Simulation summary

At the PBEsol level, Sc2In (space group P63/mmc) (+0.5% biaxial strain in the (11-20) plane) shows a lattice constant a of 5.006 Å, a lattice constant c of 6.232 Å, a density of 5.049 g/cm³, a mean distance to the nearest neighbour of 2.960 Å, a shortest distance from Sc to its first shell of neighbours of 2.881 Å and a longest distance from Sc to its first shell of neighbours of 3.296 Å. Experiment gives unstrained Sc2In (P63/mmc) a = 5.05, c = 6.3 Å (powder).

At the PBE level, LaRh3Co3Sn4 (space group P-6m2) shows an energy of formation of -0.25 eV per atom.

According to PBEsol, Ga4As3Sb (space group Cm) (+0.5% biaxial strain in the (001) plane) has a volume of 24.3 Å³ per atom.

At the PET-OMAD-S (machine-learned potential) level, ZrGeSi2O8 (space group Pm) shows a bulk modulus of 246 GPa.